DFT results

MACE-MPA-0 (machine-learned potential) gives AlGa2In2As5 in No. 44 (Imm2 atomic arrangement with 40% mixed pairs) a mean atomic volume of 26 Å^3/atom.

PW91 predicts that ScYN2 in No. 12 (+1.6% axial strain in the [100] direction) has an E_strained − E_unstrained of 3.373 meV atom⁻¹ and an axial stress under uniaxial loading (tensile positive) of 5.108 GPa.

PBEsol predicts that Ti3HfO8 in No. 12 (+3% equibiaxial strain in (100)) has a maximum first-shell Ti–neighbour separation r_max of 2.011 Å and a perpendicular strain ε_⊥ along the (100) normal of -3.683 %.

MACE-MPA-0 (machine-learned potential) predicts that GaIn3O6 in No. 148 (R-3 atomic arrangement with 12% mixed pairs) has a total-energy difference E − E(ordered R3) of 6.555 meV atom⁻¹.

WC gives Sn2Ni2La in No. 139 (at a pressure of 8 GPa) an electronic density of states near the Fermi level (within about 0.2 eV) of 0.774 states/eV per atom.

MACE-MPA-0+D3(BJ) (machine-learned potential) gives Al2BiLuO6 in No. 123 (at a pressure of 5 GPa) a mean atomic volume of 10 Å^3/atom.

r2SCAN predicts that β-MoB in Cmcm has an electronic density of states near the Fermi level (within about 0.2 eV) of 0.423 states/eV per atom and an average electron speed at the Fermi level of 6.077 10⁵ m/s.

WC predicts that a 2D sheet of nickel hexathiohypodiphosphate (remark: not the ground state) has a maximum spin magnetic moment on a single atom of 1.103 μ_B.

HSE06@PBE predicts that SnSi2 in No. 119 (-0.75% equibiaxial strain in (001)) has a calculated band gap of 0.8 eV.

PET-MAD-S 1.6 (machine-learned potential) predicts that Al2NiTa in No. 119 (+1% axial strain in the [110] direction) has a mean atomic volume of 15 Å^3/atom.

PBE gives Ta2SrLi2S7 in No. 139 (remark: doubtful: it includes the strain energy of another functional's geometry) a heat of formation of -1.1 eV/atom.

r2SCAN gives cubic CsSnBr3 in Pm-3m (+0.8% biaxial strain in the (001) plane) a calculated minimum direct band gap of 0.568 eV.

SCAN predicts that Hf3VCN3 in Amm2 (remark: doubtful) has a mean atomic volume of 11 Å^3/atom.

PBEsol gives SnSi7 in P3m1 (+3.6% uniaxial strain along [0001], other dimensions held) an electronic density of states near the Fermi level (within about 0.2 eV) of 0.138 states/eV per atom, an E_strained − E_unstrained of 15.15 meV atom⁻¹ and an axial stress under uniaxial loading (tensile positive) of 6.010 GPa.

r2SCAN gives HfZr2N3 in P2/m an electronic density of states near the Fermi level (within about 0.4 eV) of 0.307 states/eV per atom.

HSE06 predicts that TiZrBa2O6 in No. 123 (+1.2% equibiaxial strain in (001)) (remark: doubtful: it includes the strain energy of another functional's geometry) has an E_strained − E_unstrained of 1.769 meV atom⁻¹.

MEAM (force field) gives Ni3Al4 in Cm (remark: doubtful: it relaxed to a cell whose proportions differ from the given one's by over 8%) a mean atomic volume of 13 Å^3/atom.

PBEsol predicts that LiNbSe3 in R-3c has a mean atomic volume of 22 Å^3/atom.

PBE gives V2MnCoBi2 in R3m a C33 of 178.8 GPa and a C44 of 49.87 GPa.

TPSS gives Zr3TiO8 in I-42m (remark: doubtful: it includes the strain energy of another functional's geometry) a heat of formation of -3.4 eV/atom.

MACE-MPA-0 (machine-learned potential) predicts that Cu11Ag3Co2 in No. 156 (-1.6% axial strain in the [0001] direction) has a mean atomic volume of 13 Å^3/atom.

PBEsol gives HfTi3V2N6 in Pmm2 a heat of formation of -1.7 eV/atom.

PBE predicts that GaBP2 in No. 160 (+0.8% equibiaxial strain in (0001)) has a perpendicular strain ε_⊥ along the (0001) normal of -0.262 %.

PBE gives PbRuFe2 in No. 225 a net magnetization of 1.5 μB per atom.

Tersoff (force field) predicts that GeSi5 in No. 10 (at a pressure of 1 GPa) has a lowest zone-center optical phonon frequency (negative if imaginary) of 118.4 cm⁻¹.

PBEsol predicts that Pb2LaNaO6 in No. 38 has a heat of formation of -1.6 eV/atom.

SevenNet-l3i5+D3(BJ) (machine-learned potential) gives Au2K2GeSe4 in No. 70 an isotropic shear modulus μ (Hill approximation) of 6.18 GPa, an aggregate Young's modulus Y (VRH) of 16.96 GPa, a Poisson's ratio (Voigt–Reuss–Hill average) of 0.372, a longitudinal sound velocity v_l (polycrystalline) of 2.297 km s⁻¹, a shear sound speed (polycrystalline) of 1.038 km s⁻¹ and a Debye temperature from elastic constants of 115.2 K.

SevenNet-l3i5 (machine-learned potential) predicts that RuMoSi in No. 216 has a heat of formation of -0.3 eV/atom.

PBE predicts that Ni9Fe2Mn in No. 123 (+0.5% equibiaxial strain in (001)) has an electronic density of states near the Fermi level (within about 0.4 eV) of 0.811 states/eV per atom, a spin polarization ratio near the Fermi energy of -34.91 % and a maximum spin magnetic moment on a single atom of 3.186 μ_B.

Experiment gives unstrained InCuSSe (I-42d) a band gap of 1.25 eV (powder, diffuse reflectance). PBEsol gives InCuSSe in No. 160 (+1% axial strain along [11-20] at fixed cross-section) (remark: doubtful: the gap is so narrow that the bands may be crossed or inverted) a calculated minimum direct band gap of 0.025 eV.

SevenNet-0 (machine-learned potential) gives Pb2SSeTe2 in No. 12 an isotropic shear modulus μ (Hill approximation) of 5.86 GPa, an aggregate Young's modulus Y (VRH) of 15.07 GPa, a Poisson's ratio (Voigt–Reuss–Hill average) of 0.287, a longitudinal sound velocity v_l (polycrystalline) of 1.849 km s⁻¹, a shear sound speed (polycrystalline) of 1.011 km s⁻¹ and a Debye temperature from elastic constants of 100.1 K.

r²SCAN+rVV10 gives AgSb2AlS5 in No. 156 a calculated band gap of 0.0 eV.